Computed values

* D019 YAl3 [P63/mmc, No. 194], Ga on the Al site (Ga_Al), sublattice concentration 1/18: r²SCAN density of states within about 0.4 eV of the Fermi level 0.309 states/eV per atom
* Cu2Sb [P4/nmm], Ga substituting for Sb, 1 in 8: LDA (remark: doubtful: it includes the strain energy of another functional's geometry) substitution energy 0.03 eV
* SnPb2CGe2 [C2, No. 5]: PBEsol density of states within about 0.4 eV of the Fermi level 0.251 states/eV per atom, energy of mixing from Sn3CGe2 and Pb3CGe2 in the I-4m2 structure -2.411 meV/atom
* HfRe2S3Se3, atomically thin sheet: SCAN (remark: doubtful) ionization energy 5.31 eV
* beta-TaNO: PBE lattice constant a 5.008 Å, lattice constant b 5.066 Å, lattice constant c 5.226 Å, density 10.72 g/cm³, mean distance to the nearest neighbour 2.036 Å, β of the conventional cell 99.71 °; vs observed: a = 4.967, b = 5.035, c = 5.183 Å (baddeleyite (monoclinic), 300 K, powder XRD, on the paper's own axes)
* Mo, (111) face, thickness t = 9.9 Å: BLYP work function 3.27 eV; vs observed: work function 4.3 eV (single crystal, (111) face, thermionic emission)
* L21 Co2MnSi, (110) face, thickness t = 5.8 Å: LDA theoretical band gap 0.00 eV; vs observed: bulk Co2MnSi (full-Heusler, Fm-3m): band gap 0 eV (metallic, no gap)
* α-MnSO4: MACE-MPA-0 (machine-learned potential) volume 12.9 Å³ per atom; vs observed: volume 12.09 Å³/atom (diffraction)
* Ru3Rh2NiAl6 [C2/m, No. 12], neutral Ru-site vacancy (V_Ru) (14-fold site), 24-atom supercell: PBE density of states within about 0.4 eV of the Fermi level 0.318 states/eV per atom
* Zr2SSeTe2 [P3m1, No. 156], As on the Te site (As_Te) (site 1 of 2), sublattice concentration 1/8: PBE+D3(BJ) substitution energy 1.01 eV
* Ti2Ag [I4/mmm, No. 139]: LDA volume 16.0 Å³ per atom
* CuPt-ordered GaAlAs2, (11-20) face, thickness t = 8.0 Å: PBEsol theoretical smallest direct gap 1.422 eV
* L12 Ag3Au, (111) face, thickness t = 7.2 Å: PBE mean distance to the nearest neighbour 2.921 Å, distance between the film's outermost nuclei 4.791 Å, shortest distance between two atoms 2.913 Å
* BaCl2 [P-62m]: PBEsol formation energy -2.64 eV per atom; vs observed: BaCl2 (Pnma): formation enthalpy -860.1 kJ/mol (298.15 K)
* Mo4SSeTe6, sheet: PBE (remark: doubtful) work function 4.71 eV
* Zr2Ti2NbN5 [C2/m], (100) surface, 9.1 Å film: PBE density of states within about 0.2 eV of the Fermi level 0.559 states/eV per atom
* Sr2PdO3 [Immm, No. 71], neutral Sr self-interstitial (Sr_i), 30-atom supercell, referenced to the pure elements: optB86b-vdW (remark: doubtful: it includes the strain energy of another functional's geometry) formation energy 2.07 eV
* SiO2, (10-10) thin film, thickness ≈ 7 Å, S substituted for the outermost O: revPBE theoretical band gap 1.28 eV
* FeCoNi, (100) film, about 12 Å thick ({0001} on the underlying hexagonal axes), with Pt for the outermost Co: LDA theoretical band gap 0.00 eV
* zincblende SiGe [F-43m, No. 216], neutral Ge-site vacancy (V_Ge), 54-atom supercell: optB88-vdW theoretical gap between filled and empty levels 0.000 eV
* MnFe2Co2 [C2/m], (001) surface, 4.4 Å film: PBEsol magnetic moment 2.16 μB per atom
* SnSi3 [P-3m1, No. 164], neutral Si-on-Sn antisite (Si_Sn), Sn-rich case, periodic cell with 32 atoms: PBE (remark: doubtful: it includes the strain energy of another functional's geometry) formation energy -0.83 eV
* In4SeS3 [R3m, No. 160]: PBE+D3(BJ) elastic constant C33 35.01 GPa, elastic constant C44 10.87 GPa, highest zone-centre vibration of the computed cell 279.1 cm⁻¹, Poisson's ratio (Hill average) 0.269
* Ga3Al3AsSb5 [P1, No. 1], Te on the Sb site (Te_Sb) (site 3 of 5), sublattice concentration 1/10: LDA lattice constant a 4.283 Å, lattice constant b 7.379 Å, lattice constant c 11.23 Å, mean distance from the doped site to its 4 nearest neighbours 2.719 Å, change in volume per atom 0.935 %
* δ-WN [P-6m2], (11-20) surface, 10.0 Å film: r²SCAN surface energy 1.85 J/m²
* β-PbO [Pbcm], sheet, 1 layer: PBE+D3(BJ) cleavage energy 0.39 J/m²
* Zn2GeO4 [I-42d, No. 122], (110) face, thickness t = 5.0 Å: HSE06@PBE electron affinity 5.22 eV
* CoFe [P21/m], (010) surface, 12.0 Å film: PBEsol magnetic moment 2.25 μB per atom
* SnGeO2 [P4/nmm, No. 129], neutral Sn-site vacancy (V_Sn), 32-atom supercell, referenced to the pure elements: r2SCAN+rVV10 formation energy 2.95 eV
* MgScGaO4 [R3m, No. 160]: PBEsol bulk modulus 168 GPa
* zincblende MgTe: RPBE volume 35.5 Å³ per atom; vs observed: MgTe (P63mc): volume 32.42 Å³/atom (diffraction)
* ZnSiN2 [P3m1, No. 156], (11-20) face, thickness t = 9.1 Å: PBEsol ionization energy 5.18 eV